First-principles data

rVV10 run on NbCoTe2 (P3m1) finished: volume = 24.5 Å³/atom [lab value: NbCoTe2 (Cmce): volume = 22.05 Å³/atom (diffraction)]
HSEsol run on Nb4MoNi (P4/mmm) finished: volume = 15.8 Å³/atom
MACE-MPA-0 (machine-learned potential) run on Zn4Cu2La (I4/mmm) finished: volume = 16.7 Å³/atom
HSE06 run on Ir4PdNiSi4 (C2/m) finished: volume = 13.8 Å³/atom
r2SCAN run on MnAg2SiS4 (I-42m) finished: volume = 21.4 Å³/atom
PBEsol run on NiTiHf2 (P4/mmm) finished: volume = 17.1 Å³/atom
PBEsol run on Cu8La4As5P (C2) finished: volume = 18.5 Å³/atom
r2SCAN run on Mo3Ta4 (C2/m) finished: volume = 16.9 Å³/atom
PBEsol run on Pb4RbCs3Br12 (Im-3m) finished: volume = 40.4 Å³/atom
PBEsol run on ZnHg3Se2Te2 (R3m) finished: volume = 30.0 Å³/atom
MACE-MPA-0 (machine-learned potential) run on AlFeRuTi (F-43m) finished: volume = 13.4 Å³/atom
PET-OMat-S (machine-learned potential) run on PtLaGeN (P4/nmm) finished: volume = 17.8 Å³/atom
r2SCAN run on L10 HgPt finished: volume = 17.6 Å³/atom [lab value: volume = 16.88 Å³/atom (diffraction)]
HSE06 run on Al6AsSb5 (C2) finished: volume = 28.2 Å³/atom
r2SCAN run on ordered CdS0.2Se0.8 (I-4m2) finished: volume = 28.1 Å³/atom
r2SCAN run on PdAg5Sc2In4 (I4mm) finished: volume = 19.8 Å³/atom